Within HSE06@PBE, a sheet of WMoSe4 (C2/m) (3 layers) is found to have an electron affinity (EA) of 3.58 eV. Within DFT (LDA), AlIn2N6Sc3 (C2/m, No. 12) is found to have an average electron effective mass of 0.53 m_0. GaN10Sc8Y (P2/m, No. 10) was studied in PET-MAD-S 1.6 (machine-learned potential), where its cell volume per atom equals 11.5 Å^3/atom. A two-dimensional structure of 1T-SSeSn (1-layer) was studied in HSEsol, where its calculated bandgap energy equals 1.59 eV. As measured, SSeSn (alloy, P-3m1) has a band gap of 1.59 eV (nanostructure, diffuse reflectance). Within HSE06@PBE, Cd3F2Br4 (I4/mmm) is found to have a calculated bandgap energy of 2.81 eV. AsPTa (C2/m, No. 12) was studied in DFT-PBEsol (remark: without LO-TO splitting), where its top zone-centre optical mode equals 379 cm⁻¹. The (110) surface of chalcopyrite CuInSe2 (I-42d) (8.2 Å film) was studied in DFT-r2SCAN, where its electron affinity (EA) equals 4.26 eV. When CuInSe2 (I-42d) is measured, the electron affinity is 4.58 eV. Within PBE+D3(BJ), a two-dimensional structure of In2S5Zn2 (P6_3mc, No. 186) (1-layer) is found to have a ΔHf of -0.61 eV atom⁻¹. Al4TiW (Amm2, No. 38) was studied in DFT-PBEsol, where its DOS within ~0.4 eV of EF equals 0.580 states/eV per atom. Within DFT-PBE, MgO3Zn2 (P6_3mc, No. 186) is found to have a calculated largest gap near EF of 1.339 eV and a calculated E_LUMO − E_HOMO of 1.339 eV. Measurements on MgO3Zn2 (alloy, P63mc) find a band gap of 3.99 eV (film, optical transmission). Within DFT-PBEsol, the As_Sn defect (next to 1 Si and 3 Sn) in Si2Sn (C2/m, No. 12) (25% As substitution) is found to have a DOS within ~0.4 eV of EF of 0.279 states/eV per atom. Within DFT-r2SCAN, the (100) As2Cu2Sr surface (I4/mmm, No. 139) (4.1-Å-thick slab) is found to have a WF of 3.41 eV. the (11-20) AgAl2Ni surface (R-3m, No. 166) (8.4-Å-thick slab) was studied in r²SCAN+rVV10, where its DOS within ~0.2 eV of EF equals 0.491 states/eV per atom. Within DFT-PBEsol, the (11-20) surface of CrZnTe2 (R-3m) (5.9 Å film) (remark: not the ground state) is found to have a DOS within ~0.2 eV of EF of 0.497 states/eV per atom, a spin polarization near EF of 38.57 % and a largest atomic spin magnetic moment of 3.536 μ_B. Within DFT-PBEsol, the (010) Ge2Sb2Te5 surface (Cm, No. 8) (12.0-Å-thick slab) is found to have a γ_surf of 0.21 J m-2. Within revPBE, SrTiGeO5 (P21/c) (remark: doubtful: it includes the strain energy of another functional's geometry) is found to have a ΔHf of -2.56 eV atom⁻¹. Within DFT (LDA), the (11-20) AuGe2SbTe5 surface (P3m1, No. 156) (4.2-Å-thick slab) is found to have a calculated Eg (direct) of 0.360 eV. A (010) slab of scotlandite (O3PbS) (5.3-Å-thick slab) was studied in DFT-PBEsol, where its γ_surf equals 0.30 J m-2. Within DFT-r2SCAN, the K_Ba defect in cubic BaCl2 (12.5% K substitution) is found to have a lattice constant a of 7.342 angstrom, a doped-site bond distance d_avg, averaged over the 8 nearest neighbours of 3.241 angstrom and a volume change per atom of 0.333 %. Within r²SCAN+SOC, the Sb_Te defect (site 5 of 7) in Mo2SeTe7W2 (Pm, No. 6) (1-in-14 replacement) is found to have a DOS within ~0.4 eV of EF of 0.292 states/eV per atom. the (001) anti-rutile NTi2 surface (4.5-Å-thick slab) was studied in DFT-PBEsol, where its γ_surf equals 2.91 J m-2. The (110) surface of InN (F-43m) (7.1 Å film) was studied in DFT (LDA), where its ionization potential (IP) equals 5.65 eV. Within PET-OMat-S (machine-learned potential), the Br_S defect (next to 1 Cd and 3 Zn) in Cd4S3Se3Zn2 (P3m1, No. 156) (1-in-9 replacement) is found to have a substitution energy of 0.20 eV. the (11-20) CsLuS2 surface (R-3m, No. 166) (8.1-Å-thick slab) was studied in DFT-PBEsol, where its ionization potential (IP) equals 3.96 eV.